First-principles data

r2SCAN+D3(BJ) predicts that Bi2SrO4 (C2/m) (uniaxial strain ∥ [001]: +2%) has a volume per atom of 18.2 Å³/atom. MACE-MPA-0 (machine-learned potential) gives Ti3Mg2 (R-3m) (-0.8% biaxial strain in the (0001) plane) a volume per atom of 18.7 Å³/atom. SCAN predicts that CaMg2Pt2 (I4/mmm) has a volume per atom of 20.1 Å³/atom. rev-vdW-DF2 gives PtZr3S4Se2Te2 (P1) a volume per atom of 24.6 Å³/atom. PET-OMat-S (machine-learned potential) predicts that Cu4ZrMg (F-43m) has a volume per atom of 14.6 Å³/atom. DFT (PBEsol) gives V2LuYSe8 (I-4) a volume per atom of 23.8 Å³/atom. PET-OMat-S+D3(BJ) (machine-learned potential) gives SnTiS4 (P3m1) a volume per atom of 20.7 Å³/atom. hybrid DFT (HSE06) predicts that Al4N3P (Pm) (ε_biax = +3% in the (001) plane) has a volume per atom of 12.9 Å³/atom. DFT (r2SCAN) gives SrTeO4 (strontium tellurate) (R-3m) a volume per atom of 12.7 Å³/atom. In the lab, SrTeO4 (Pbcn) shows a volume of 15.40 Å³/atom (295 K, diffraction). PET-OMAD-S (machine-learned potential) gives ordered Mg0.5Cd0.5S0.25Te0.75 (Cm) (under 1.5 GPa) a volume per atom of 29.9 Å³/atom. DFT-LDA gives LaPdMnGe2 (I-4m2) (at 5 GPa) a volume per atom of 17.3 Å³/atom. r2SCAN+D4 gives Mg2Ga2Se5 (P-3m1) a volume per atom of 23.2 Å³/atom. DFT (r2SCAN) gives HfPb2 (P4/nmm) a volume per atom of 26.1 Å³/atom. vdW-DF-cx gives ScSe (P-6m2) a volume per atom of 20.1 Å³/atom. In the lab, ScSe (Fm-3m) shows a volume of 20.09 Å³/atom (diffraction). DFT (r2SCAN) gives KRbTe (P4/nmm) a volume per atom of 44.6 Å³/atom. DFT (PBEsol) gives AlSc2YN4 (Pm) a volume per atom of 13.4 Å³/atom. DFT (PBEsol) predicts that Ir2Ru (P-3m1) has a volume per atom of 13.8 Å³/atom. hybrid DFT (HSE06) gives Ga2ZnPtBa (I-4m2) a volume per atom of 22.1 Å³/atom. SevenNet-0 (machine-learned potential) gives MgCu4P2 (P42/mnm) (-2.4% biaxial strain in the (001) plane) a volume per atom of 13.2 Å³/atom. DFT (PBEsol) predicts that GaNaSe2 (P-3m1) has a volume per atom of 21.4 Å³/atom. DFT (r2SCAN) gives BaZrAsPO8 (Cm) a volume per atom of 15.5 Å³/atom. DFT (PBEsol) predicts that InCaO2I (C2/m) has a volume per atom of 20.2 Å³/atom. EAM (force field) gives PtPdCo4 (F-43m) a volume per atom of 12.3 Å³/atom. DFT (PBEsol) gives CuNi2Hf (I-4m2) a volume per atom of 12.8 Å³/atom.